Simulation summary

MnFe₂Si (Fm3̄m, #225) ([110], [001] shear strain component = +1.2%) was studied in MS2, where its total magnetic moment per atom equals 0.75 μ_B/atom. Experimentally, unstrained MnFe2Si (Fm-3m) has a saturation moment per atom of 0.525 μB (magnetization).